Simulation summary

[PET-MAD-S 1.6+D3(BJ) (machine-learned potential)] Ag2CdSnS4 in I-42m: volume = 24.1 Å³ per atom
[PET-OMat-S (machine-learned potential)] TaPtSi in P63mc: volume = 15.8 Å³ per atom
[r2SCAN] V3Pd2 in I4/mmm: volume = 13.9 Å³ per atom
[PBEsol] LaPdGaSi in R3m: volume = 20.1 Å³ per atom
[PBEsol+U] SrCoO6Br in P312: volume = 12.6 Å³ per atom
[r2SCAN] SrCaAuSb in F-43m, +1.5% uniaxial deformation along [100]: volume = 28.6 Å³ per atom
[MACE-MPA-0 (machine-learned potential)] HfNb2Mo3N6 in P312: volume = 10.7 Å³ per atom
[LDA] TlAlPAs in R3m: volume = 24.2 Å³ per atom
[PBEsol] LuCoIrGe2 in I-4m2, +1.5% biaxial strain in the (001) plane: volume = 16.3 Å³ per atom
[r2SCAN] ordered CuIn0.5Ga0.5Se0.5Te1.5 in P1, at 6 GPa: volume = 25.0 Å³ per atom
[PET-OMAD-S+D3(BJ) (machine-learned potential)] ordered In0.2Al0.8As0.4Sb0.6 in Cm, +1% uniaxial deformation along [010]: volume = 26.6 Å³ per atom
[rev-vdW-DF2] Ag2HgSiSTe3 in Cm: volume = 29.7 Å³ per atom
[r2SCAN] ScFePt2 in C2/m: volume = 15.3 Å³ per atom
[PBEsol] ordered NaSn0.5Ge0.5Br3 in R3: volume = 30.7 Å³ per atom
[LAK] Sc6Sn2O in Fm-3m: volume = 20.7 Å³ per atom
[r²SCAN+SOC] Al3PAs2 in Cmc21: volume = 22.1 Å³ per atom
[HSE06] ordered CuScS0.5Te1.5 in C2: volume = 23.5 Å³ per atom
[r2SCAN] B2 VRu in Pm-3m, +4.5% uniaxial strain along [111]: volume = 13.5 Å³ per atom; vs observed: unstrained VRu (Pm-3m): volume = 13.37 Å³/atom (diffraction)
[PBEsol] CdP2 in P63/mmc: volume = 20.5 Å³ per atom; vs observed: CdP2 (Pna21): volume = 23.07 Å³/atom (diffraction)
[rSCAN] CuSnTe2 in R-3m: volume = 25.3 Å³ per atom
[SevenNet-l3i5+D3(BJ) (machine-learned potential)] Be3Hg2ZnSe6 in P3m1: volume = 21.6 Å³ per atom
[WC] ordered Hg0.75Zn0.25Se0.25S0.25Te0.5 in Amm2: volume = 29.1 Å³ per atom
[PET-OMAD-S (machine-learned potential)] BePb3S4 in I-42m: volume = 28.0 Å³ per atom
[PET-OMat-S (machine-learned potential)] ordered CuGa0.5Al0.5SeS in P1: volume = 20.5 Å³ per atom